{"formula": "InN2Y", "sg": "C2/m", "case": "+1% axial strain in the [100] direction", "xc": "DFT-PBEsol", "mean atomic volume [A^3/atom]": 14}
{"formula": "AsCd3Sb", "sg": "Cmme", "xc": "PET-MAD-S 1.6 (machine-learned potential)", "mean atomic volume [A^3/atom]": 28}
{"formula": "chalcopyrite As2SiZn", "sg": "I-42d", "xc": "WC", "mean atomic volume [A^3/atom]": 22}
{"formula": "CrHSe2", "sg": "Cmcm", "xc": "DFT-PBEsol", "mean atomic volume [A^3/atom]": 18}
{"formula": "Co2In9K", "sg": "P6/mmm", "case": "under biaxial strain of -1.5% in the (10-10) plane", "xc": "DFT-r2SCAN", "mean atomic volume [A^3/atom]": 23, "observed": "unstrained Co2In9K (P6/mmm): volume 23.63 Å³/atom (293 K, diffraction)"}
{"formula": "NbSi4Ti2Zr", "sg": "Pmmm", "case": "+0.8% axial strain in the [001] direction", "xc": "DFT-PBEsol", "mean atomic volume [A^3/atom]": 15}
{"formula": "wurtzite AlSb", "xc": "DFT-PBE", "mean atomic volume [A^3/atom]": 30, "observed": "AlSb (F-43m): volume 28.86 Å³/atom (diffraction)"}
{"formula": "Ga2NP", "sg": "P3m1", "xc": "revTPSS", "mean atomic volume [A^3/atom]": 16}
{"formula": "Al4As3P", "sg": "Pmm2", "xc": "DFT-r2SCAN", "mean atomic volume [A^3/atom]": 22}
{"formula": "MoSe4Ta", "sg": "P-6m2", "xc": "rev-vdW-DF2", "mean atomic volume [A^3/atom]": 21}
{"formula": "MoNbRu4Ti2", "sg": "Pmmm", "case": "under biaxial strain of -1.2% in the (100) plane", "xc": "PET-MAD-S 1.6 (machine-learned potential)", "mean atomic volume [A^3/atom]": 15}
{"formula": "Sr2NiCoO6", "sg": "P4/mmm", "case": "-3.6% biaxial strain in the (100) plane", "xc": "DFT-PBEsol", "mean atomic volume [A^3/atom]": 10}
{"formula": "S3Sb2", "sg": "R-3m", "xc": "DFT (LDA)", "mean atomic volume [A^3/atom]": 23, "observed": "S3Sb2 (Pnma): volume 24.30 Å³/atom (diffraction)"}
{"formula": "KLaO6Ru2", "sg": "I-42m", "xc": "MACE-MPA-0 (machine-learned potential)", "mean atomic volume [A^3/atom]": 12}
{"formula": "CrTe", "sg": "Fm-3m", "xc": "DFT-PBEsol", "mean atomic volume [A^3/atom]": 22, "observed": "CrTe (P63/mmc): volume 21.31 Å³/atom (diffraction)"}
{"formula": "NbMoN2", "sg": "P-3m1", "xc": "AM05", "mean atomic volume [A^3/atom]": 10}
{"formula": "BaMoO8P2", "sg": "P-3m1", "xc": "DFT-PBEsol", "mean atomic volume [A^3/atom]": 14, "observed": "BaMoO8P2 (C2/m): volume 14.06 Å³/atom (diffraction)"}
{"formula": "rock-salt CTa", "sg": "Fm-3m", "xc": "DFT-r2SCAN", "mean atomic volume [A^3/atom]": 11, "observed": "volume 11.04 Å³/atom (diffraction)"}
{"formula": "LiPtCd2", "sg": "Fm-3m", "xc": "PET-OMAD-S (machine-learned potential)", "mean atomic volume [A^3/atom]": 17}
{"formula": "SnGe3SSe3", "sg": "Pmm2", "case": "at 2 GPa", "xc": "DFT (LDA)", "mean atomic volume [A^3/atom]": 21}
{"formula": "Ag4CuNiSn2", "sg": "Pm", "case": "under biaxial strain of -3.6% in the (001) plane", "xc": "DFT-PBE", "mean atomic volume [A^3/atom]": 17}
{"formula": "Ge6SeTe5", "sg": "Cm", "xc": "DFT-PBEsol", "mean atomic volume [A^3/atom]": 25}
{"formula": "C6Ta5W", "sg": "Cmmm", "xc": "PET-OMAD-S (machine-learned potential)", "mean atomic volume [A^3/atom]": 11}
{"formula": "zinc-blende InP", "sg": "F-43m", "case": "+1% axial strain in the [111] direction", "xc": "DFT-PBEsol", "mean atomic volume [A^3/atom]": 26, "observed": "unstrained InP (F-43m): volume 25.27 Å³/atom (diffraction)"}